First-principles data

formula	symmetry	system	functional	remark	result	expt.
monoclinic Pt2Ba3Sb4	C2/m	-	r2SCAN+rVV10	-	mean interband ε2 from 800 to 2500 nm 13	-
monoclinic Sn2CuPtLa	P21/m	-	r2SCAN	-	unscreened plasma energy of free electrons 4.94 eV; least unscreened plasma energy over polarisations 4.08 eV; lowest plasmon 12.94 eV; sunlight absorbed by an opaque piece 44 %; daylight through a 10 nm film 30 %; width of hyperbolic range 0.00 eV	-
SbBO3	P-1	-	r2SCAN+rVV10	-	electrons per atom (filled shells, Sb 5s) 1.6; band centre from the valence band top (filled shells, Sb 5s) -6.54 eV; electrons per atom (filled shells, Sb 5p) 1.5; band centre from the valence band top (filled shells, Sb 5p) -4.46 eV; electrons per atom (filled shells, B 2p) 1.0; band centre from the valence band top (filled shells, B 2p) -5.65 eV	-
La2PtGe	P21/m	-	r2SCAN	-	field gradient Vzz (Ge) 4.68 ×10²¹ V/m²; field gradient's asymmetry (Ge) 0.93; quadrupole coupling size (Ge) 22.2 MHz; highest NQR line (Ge) 3.43 MHz	-
orthorhombic Pd2Co	Pnma	-	r2SCAN	-	plasma frequency 5.24 eV; rms Fermi velocity 5.02 ×10⁵ m/s; resistivity times mean free path 12.3 ×10⁻¹⁶ Ω m²; lowest plasma frequency 5.14 eV; highest plasma frequency 5.29 eV; resistivity times mean free path along best axis 10.5 ×10⁻¹⁶ Ω m²	-
tetragonal SnTiSc2C	P4/mmm	-	r2SCAN	-	absorption of a small sphere in water (400 to 700 nm) 11 μm²/μm³; absorption of a small sphere in water (700 to 1350 nm) 4.3 μm²/μm³	-
tetragonal CuSr2LiN2	P42/mnm	-	r2SCAN	-	electron effective mass 0.54 m_e	-
Na3ScBr6	P-31c	-	r2SCAN+rVV10	-	quadrupole coupling size (Br) 81.3 MHz; highest NQR line (Br) 41.9 MHz	-
Ti3MoCo2	P4/mmm	-	r2SCAN	-	magnetic moment 0.00 μB/atom	-
tetragonal BeAgPO4	I-4	-	r2SCAN	-	volume 11.9 Å³/atom	BeAgPO4 (P21/c): volume = 11.12 Å³/atom (diffraction)
Ni3Cu2Zn4	C2/m	-	r2SCAN	-	field gradient Vzz (Cu) 3.03 ×10²¹ V/m²; field gradient's asymmetry (Cu) 0.37; quadrupole coupling size (Cu) 16.1 MHz; highest NQR line (Cu) 8.23 MHz	-
tetragonal Ag2Rb3Br7	I4/mmm	-	r2SCAN+rVV10	-	interband ε2 (0.5 eV) 6.3; interband ε2 (0.75 eV) 7.4; interband ε2 (1 eV) 6.9; interband ε2 (1.25 eV) 5.8; interband ε2 (1.5 eV) 2.1; interband ε2 (2 eV) 0.89	-
orthorhombic Sr3BaSi2	Pmc21	-	r2SCAN	-	bulk modulus 30 GPa	-
RbZnIF2	Cmcm	-	r2SCAN+rVV10	-	nearest neighbours (Zn–F) 2.01 Å; nearest neighbours (Zn–I) 2.58 Å; nearest neighbours (Rb–F) 2.89 Å	-
trigonal Zr6O	P-31c	-	r2SCAN	-	volume 20.4 Å³/atom	-
orthorhombic MnCrTi	Amm2	-	r2SCAN	-	magnetic moment 0.00 μB/atom	-
orthorhombic Au2CuPd3	Cmmm	-	r2SCAN	-	plasma frequency 6.01 eV; rms Fermi velocity 6.49 ×10⁵ m/s; resistivity times mean free path 10.1 ×10⁻¹⁶ Ω m²; lowest plasma frequency 5.63 eV; highest plasma frequency 6.19 eV; resistivity times mean free path along best axis 9.07 ×10⁻¹⁶ Ω m²	-
tetragonal Ga6RuSr	P4/mmm	-	r2SCAN	-	absorption of a small sphere in water (400 to 700 nm) 18 μm²/μm³; absorption of a small sphere in water (700 to 1350 nm) 4.6 μm²/μm³	-
MgPd2Zn	P4/mmm	-	r2SCAN	-	reflectance (450 nm) 53 %; reflectance (550 nm) 59 %; reflectance (633 nm) 65 %; reflectance (650 nm) 67 %	-
monoclinic RuTiRhSe4	Cm	-	r2SCAN	-	plasma frequency 2.00 eV; rms Fermi velocity 2.29 ×10⁵ m/s; resistivity times mean free path 30.4 ×10⁻¹⁶ Ω m²; lowest plasma frequency 1.95 eV; highest plasma frequency 2.04 eV; resistivity times mean free path along best axis 27.3 ×10⁻¹⁶ Ω m²	-
monoclinic Sn4AuTe2Se	P2/m	119Sn Mössbauer effect	r2SCAN+rVV10	-	mean isomer shift against CaSnO3 or SnO2 3.04 mm/s	-
tetragonal Pt2BaGe2	I4/mmm	-	r2SCAN	-	states at the Fermi level per eV per atom of its element (Ba 5d) 0.53; states at the Fermi level per eV per atom of its element (Pt 5d) 0.22; states at the Fermi level per eV per atom of its element (Ge 4s) 0.031; states at the Fermi level per eV per atom of its element (Ge 4p) 0.45	-
monoclinic MoPdSr2O6	C2/m	-	r2SCAN	-	hole mass (along b) 1.9 m_e; hole mass (along c) 1.9 m_e	-
tetragonal Ir5MoV4	P4/mmm	-	r2SCAN	-	plasma frequency 6.01 eV; rms Fermi velocity 5.09 ×10⁵ m/s; resistivity times mean free path 7.67 ×10⁻¹⁶ Ω m²; lowest plasma frequency 4.98 eV; highest plasma frequency 6.47 eV; resistivity times mean free path along best axis 6.42 ×10⁻¹⁶ Ω m²	-
cubic SnIrNiMg	F-43m	-	r2SCAN	-	volume 15.2 Å³/atom	-
tetragonal Cu4BaSbAs2	P4/mmm	-	r2SCAN	-	electrons per atom (filled shells, Ba 5p) 6.0; band centre from the Fermi level (filled shells, Ba 5p) -13.66 eV; electrons per atom (filled shells, Cu 3d) 9.7; band centre from the Fermi level (filled shells, Cu 3d) -3.08 eV; electrons per atom (filled shells, Sb 5s) 1.7; band centre from the Fermi level (filled shells, Sb 5s) -9.82 eV	-
monoclinic Sc2TlK3O6	C2/m	-	r2SCAN	-	electron effective mass 0.68 m_e	-
tetragonal GaInMg2Ba	I4mm	-	r2SCAN	metallic, and in good metals electrons carry most of the heat	electronic thermal conductivity by Wiedemann Franz at 300 K 40 W/(m K); bulk over shear modulus 1.37; longitudinal sound speed 4.16 km/s; transverse sound speed 2.53 km/s; mean sound speed 2.80 km/s; Debye temperature 275 K; minimum lattice thermal conductivity 0.56 W/(m K)	-
monoclinic Mg2BiLiNa2O6	C2/m	-	r2SCAN	-	mean Bader charge (Na) 0.86 e; mean Bader charge (Li) 0.91 e; mean Bader charge (Bi) 2.51 e; mean Bader charge (Mg) 1.75 e; mean Bader charge (O) -1.44 e	-
tetragonal Cu3EuPb2Sr2O8	P4/mmm	-	r2SCAN+U	-	mean Bader charge (Sr) 1.62 e; mean Bader charge (Pb) 1.17 e; mean Bader charge (Eu) 2.04 e; mean Bader charge (Cu) 0.91 e; mean Bader charge (O) -1.29 e	-
trigonal AlMg2La3	P-3m1	-	r2SCAN	-	shear modulus 24.1 GPa; Young's modulus 59.8 GPa; Poisson ratio 0.24; density 4.55 g/cm³; hydrostatic bulk modulus 38.5 GPa; universal anisotropy index 2.2	-
monoclinic InNa5Br6	C2/m	-	r2SCAN+rVV10	-	nearest neighbours (Na–Br) 2.85 Å; nearest neighbours (In–Br) 3.18 Å	-